PdPt₂Fe (Pmmm, No. 47) was studied in EAM (force field) (remark: without LO-TO splitting), where its ω_max(Γ) equals 215 cm^-1.
Within DFT-HSE06, Sc4Sb2PTe (P4/mmm) (remark: without LO-TO splitting) is found to have an ω_max(Γ) of 255 cm^-1.
Within EAM (force field), NiPt₃Co₂Fe₆ (Amm2, No. 38) (remark: without LO-TO splitting) is found to have an ω_max(Γ) of 277 cm^-1.
Within DFT-PBEsol, 2H-copper gallium oxide (P6₃/mmc, No. 194) (+2% [0001] uniaxial strain, lateral dimensions fixed) (remark: without LO-TO splitting) is found to have an ω_max(Γ) of 703 cm^-1. As measured, unstrained CuGaO2 (rhombohedral delafossite, R-3m) has a highest zone-centre phonon of 729 cm⁻¹ (Raman spectroscopy).